Computed values

Within DFT (PBE), Li₃LaAs₂ in P-3m1 is found to have an E_f of -1.0 eV per atom.
UAsTe in P4/nmm was studied in DFT (r2SCAN), where its V/N equals 26 A^3/atom. Experimentally, it has a volume of 25.36 Å³/atom (diffraction).
Within crystal optics for second-harmonic generation (r²SCAN+rVV10's bands, shifted to HSE06's gap), half-Heusler LiCaP in F-43m (wavelength: 1550) is found to have a birefringence at a wavelength of 1550 nm of 0.000.
Li₂Ag₄O₃ in C2/m was studied in DFT (PBEsol), where its theoretical density equals 6.96 g/cm^3.
BiAu₃O₂Br₂ in C2/m was studied in r²SCAN+rVV10, where its magnetic moment per atom equals 0.0 Bohr magnetons per atom.
LuAl₃Se₆ in P-31c was studied in r²SCAN+rVV10, where its V/N equals 34 A^3/atom.
Ba₃ClF₅ in Amm2 was studied in DFT (PBE), where its theoretical density equals 5.00 g/cm^3, its energy relative to the most stable decomposition products equals 80 meV atom⁻¹ and its atomization energy per atom equals 5.05 eV per atom.
defect chalcopyrite CdGa₂S₄ in I-4 was studied in DFT (r2SCAN), where its shear modulus equals 23 GPa and its elastic modulus (E) equals 59 GPa.
Within hybrid DFT (HSE06), Ba₅(S₃)(HF₂)₂F₆ in P1 is found to have a calculated band-gap energy of 2.9 eV.
cobaltite (CoAsS) was studied in DFT (PBE), where its theoretical density equals 6.34 g/cm^3, its energy relative to the most stable decomposition products equals -83 meV atom⁻¹ and its atomization energy per atom equals 4.14 eV per atom. As measured, CoAsS (Pca21) has a density of 6.33 g/cm³ (cobaltite, from specific gravity).
HfZrCu2P2 in P-3m1 was studied in DFT (r2SCAN), where its magnetic moment per atom equals 0.0 Bohr magnetons per atom.
Within DFT (r2SCAN), HfSnF₆ in Fm-3m is found to have a theoretical density of 4.00 g/cm^3 and an atomization energy per atom of 5.24 eV per atom.